Calculated properties

According to GFN1-xTB (tight binding), Cu (Fd-3m) has an energy relative to the hcp structure of 63.85 meV/atom. According to LDA, AlGaIn₂P₄ (P3m1) (remark: doubtful: it includes the strain energy of another functional's geometry) has an energy of formation of -0.32 eV per atom. At the r²SCAN+D3(BJ) level, ordered In₀.₇₅Ga₀.₂₅Se (P3m1) (+2% uniaxial strain along [11-20]) shows a calculated band gap of 0.59 eV. At the PET-OMAD-S+D3(BJ) (machine-learned potential) level, ZrCdO₂Br₂ (P4mm) (at 4 GPa) shows a volume of 16.5 Å³ per atom. At the PBE level, TiCaO₂Se (P4/mmm) shows a mean electron mass of 0.45 electron masses. At the LAK level, InAgClBr (Amm2) (remark: doubtful: it includes the strain energy of another functional's geometry) shows an energy of formation of -0.89 eV per atom. At the PBEsol level, Ga3AlAs2Sb2 (R3m) (+2.25% biaxial strain in the (0001) plane) shows a calculated band gap of 0.00 eV. At the PBEsol level, ordered Sn₀.₂Si₀.₈C (I-4m2) shows an elastic Debye temperature of 881.1 K. According to PBE, ordered Sn₁.₅Ge₀.₅C (Imm2) has a volume of 21.6 Å³ per atom. At the optB88-vdW level, GaSn (I-4m2) shows a lowest optical phonon at the zone centre (negative if imaginary) of 34.16 cm⁻¹. Measurements on unstrained CaS (Fm-3m) find a volume of 23.03 Å³/atom (diffraction). According to PET-OMAD-S (machine-learned potential), B1 CaS (-1% uniaxial strain along [001]) has a volume of 22.2 Å³ per atom. According to LAK, NbTaK₂O₆ (P4/mmm) has a calculated smallest direct gap of 2.492 eV.